Calculated properties

## In3Sb2As (I4/mmm), +1.6% uniaxial strain along [110], other dimensions held
PBEsol results
average DOS within approximately ±0.2 eV of the Fermi level: 0.560 states/eV per atom
strain-induced change in total energy: 1.781 meV per atom
σ_uniaxial (tensile > 0): 1.842 GPa

## In3TiSn2O6 (C2/c)
BEEF-vdW results
magnetic moment: 0.06 Bohr magnetons per atom

## HfGe2SiO8 (Pmmn, no. 59)
r2SCAN results
V/N: 9.7 Å³/atom

## nickel dioxide (NiO2) (I41/amd, no. 141)
HSE06 results
average DOS within approximately ±0.2 eV of the Fermi level: 0.106 states/eV per atom

## In3GaP4 (Amm2, no. 38)
GW (G₀W₀@PBE) results
calculated minimum direct band gap: 1.150 eV
experiment: In0.75Ga0.25P (P63mc): band gap 1.6 eV (nanostructure, 10 K, photoluminescence assigned to band-to-band emission)

## MnSnSe4 (P2/m, no. 10), ↑↓↑↓ spin order
HSE06 results
average DOS within approximately ±0.4 eV of the Fermi level: 0.164 states/eV per atom
largest local spin magnetic moment μ_spin: 3.671 Bohr magnetons

## Pb2H7NS (Cc, no. 9)
LDA results
calculated minimum direct band gap: 1.679 eV

## Pt7Al (Fm-3m), +3% uniaxial strain along [111], other dimensions held
EAM (force field) results
strain-induced change in total energy: 13.21 meV per atom
σ_uniaxial (tensile > 0): 8.537 GPa

## KCaPO4 (P21/c)
LDA results
CBM effective mass: 0.56 m₀

## Ni3Au2Zn3 (P-4m2, no. 115), uniaxially strained by +0.75% along [001]
CHGNet 0.3.0 (machine-learned potential) results
V/N: 13.9 Å³/atom

## Sr3HfSnO7 (I4mm, no. 107)
r2SCAN results
density ρ: 6.432 g/cm^3
nearest-neighbor distance averaged over all atoms: 2.173 angstrom
length of lattice vector a: 4.088 angstrom
c-axis lattice parameter: 20.77 angstrom
mean distance between the Sr site and its first-shell neighbors: 2.813 angstrom

## o-hafnium oxide (Pca21, no. 29)
MACE-MPA-0+D3(BJ) (machine-learned potential) results
heat of formation: -3.79 eV/atom
experiment: HfO2 (phase not stated): formation enthalpy -1136 kJ/mol